Simulation summary

orthorhombic GeSi₇ [Pmm2], at 1 GPa by LDA (remark: without LO-TO splitting) => highest phonon wavenumber at q = 0 (without LO–TO splitting) 518 cm-1
tetragonal Zn₄SnSiO₈ [I4̄], -1.5% biaxial strain in the (110) plane, other dimensions held by PET-OMat-S (machine-learned potential) (remark: without LO-TO splitting) => highest phonon wavenumber at q = 0 (without LO–TO splitting) 854 cm-1
rhombohedral InGaZnO₄ [R3m], +2.4% biaxial strain in the (0001) plane, other dimensions held by GGA-PBEsol (remark: without LO-TO splitting) => highest phonon wavenumber at q = 0 (without LO–TO splitting) 591 cm-1
cubic perovskite YAlO3 [Pm-3m] by MACE-MPA-0 (machine-learned potential) (remark: without LO-TO splitting) => highest phonon wavenumber at q = 0 (without LO–TO splitting) 745 cm-1
tetragonal AsF₅ [I4/m], at 1 GPa by PBE+D3(BJ) (remark: without LO-TO splitting) => highest phonon wavenumber at q = 0 (without LO–TO splitting) 736 cm-1
hexagonal diamond Si, +3.6% biaxial strain in the (0001) plane, other dimensions held by LDA (remark: without LO-TO splitting) => highest phonon wavenumber at q = 0 (without LO–TO splitting) 483 cm-1 [experimental value: unstrained Si (4-layer polytype, P63/mmc): highest zone-centre phonon 516 cm⁻¹ (powder, Raman at room temperature)]
CoPdNi2 [I-4m2] by PET-OMat-S (machine-learned potential) (remark: without LO-TO splitting) => highest phonon wavenumber at q = 0 (without LO–TO splitting) 251 cm-1
hexagonal NaGaSe₂ [P6̄m2] by PBE+D3(BJ) (remark: without LO-TO splitting) => highest phonon wavenumber at q = 0 (without LO–TO splitting) 290 cm-1
wurtzite ZnS by GGA-PBEsol (remark: without LO-TO splitting) => highest phonon wavenumber at q = 0 (without LO–TO splitting) 337 cm-1 [experimental value: ZnS (F-43m): highest zone-centre phonon 277 cm⁻¹ (Raman scattering at room temperature)]
tetragonal ScYAl₂O₆ [I4̄2m] by MACE-MPA-0 (machine-learned potential) (remark: without LO-TO splitting) => highest phonon wavenumber at q = 0 (without LO–TO splitting) 795 cm-1
trigonal Mg₄S₂SeTe [P3m1] by PET-OMat-S (machine-learned potential) (remark: without LO-TO splitting) => highest phonon wavenumber at q = 0 (without LO–TO splitting) 372 cm-1
orthorhombic MgAgP [Pnma] by GGA-PBE (remark: without LO-TO splitting) => highest phonon wavenumber at q = 0 (without LO–TO splitting) 303 cm-1
tetragonal TiSiN [I4̄m2] by PET-MAD-S 1.6 (machine-learned potential) (remark: without LO-TO splitting) => highest phonon wavenumber at q = 0 (without LO–TO splitting) 658 cm-1
cubic B₄PN₃ [P4̄3m] by GGA-PBE (remark: without LO-TO splitting) => highest phonon wavenumber at q = 0 (without LO–TO splitting) 1153 cm-1
tetragonal YAgOSe [I4₁md] by MACE-MPA-0+D3(BJ) (machine-learned potential) (remark: without LO-TO splitting) => highest phonon wavenumber at q = 0 (without LO–TO splitting) 477 cm-1
antifluorite Rb₂Se [Fm3̄m] by GGA-PBEsol (remark: without LO-TO splitting) => highest phonon wavenumber at q = 0 (without LO–TO splitting) 100 cm-1
hexagonal Ca₃BPO₃ [P6₃/mmc] by SevenNet-0 (machine-learned potential) (remark: without LO-TO splitting) => highest phonon wavenumber at q = 0 (without LO–TO splitting) 1227 cm-1
tetragonal In₂PAs [P4̄m2], +2.25% biaxial strain in the (001) plane by GFN1-xTB (tight binding) (remark: without LO-TO splitting) => highest phonon wavenumber at q = 0 (without LO–TO splitting) 320 cm-1
rhombohedral LaBiSc₂O₆ [R32] by MACE-MPA-0 (machine-learned potential) (remark: without LO-TO splitting) => highest phonon wavenumber at q = 0 (without LO–TO splitting) 647 cm-1
MoSSe, sheet, +3.6% uniaxial strain along a shortest lattice vector by PBE+rVV10L (remark: without LO-TO splitting) => highest phonon wavenumber at q = 0 (without LO–TO splitting) 425 cm-1
orthorhombic CoCuSn₈ [C222] by GGA-PBE (remark: without LO-TO splitting) => highest phonon wavenumber at q = 0 (without LO–TO splitting) 181 cm-1
4H-SiC [P6₃mc], +3% uniaxial strain along [0001] by GGA-PBE (remark: without LO-TO splitting) => highest phonon wavenumber at q = 0 (without LO–TO splitting) 849 cm-1 [experimental value: unstrained SiC (3C (zinc blende), F-43m): highest zone-centre phonon 797.5 cm⁻¹ (292 K, FTIR reflectance)]
cubic IrSi₂ [Fm3̄m], +2.4% uniaxial strain along [001], other dimensions held by GGA-PBEsol (remark: without LO-TO splitting) => highest phonon wavenumber at q = 0 (without LO–TO splitting) 303 cm-1
Heusler MnRh2Ge [Fm-3m] by AM05 (remark: without LO-TO splitting) => highest phonon wavenumber at q = 0 (without LO–TO splitting) 248 cm-1
monoclinic CdZn₅S₃Se₃ [Cm] by PET-OMat-S (machine-learned potential) (remark: without LO-TO splitting) => highest phonon wavenumber at q = 0 (without LO–TO splitting) 298 cm-1
HfTi2N3 [P-3m1] by SevenNet-l3i5 (machine-learned potential) (remark: without LO-TO splitting) => highest phonon wavenumber at q = 0 (without LO–TO splitting) 543 cm-1
tetragonal PbMgSSe [P4/mmm] by LDA (remark: doubtful; without LO-TO splitting) => highest phonon wavenumber at q = 0 (without LO–TO splitting) 174 cm-1
BiRuO3 [R3m] by MACE-MPA-0 (machine-learned potential) (remark: without LO-TO splitting) => highest phonon wavenumber at q = 0 (without LO–TO splitting) 553 cm-1
hexagonal InBP₂ [P6̄m2] by LDA (remark: without LO-TO splitting) => highest phonon wavenumber at q = 0 (without LO–TO splitting) 539 cm-1
tetragonal Sr₂HfRuO₆ [I4/m] by MACE-MPA-0 (machine-learned potential) (remark: without LO-TO splitting) => highest phonon wavenumber at q = 0 (without LO–TO splitting) 730 cm-1
rhombohedral YGa₄N₅ [R3̄m] by PET-OMat-S (machine-learned potential) (remark: without LO-TO splitting) => highest phonon wavenumber at q = 0 (without LO–TO splitting) 626 cm-1
tetragonal Hg₃SnS₂Te₂ [P4/mmm] by PET-OMat-S (machine-learned potential) (remark: without LO-TO splitting) => highest phonon wavenumber at q = 0 (without LO–TO splitting) 150 cm-1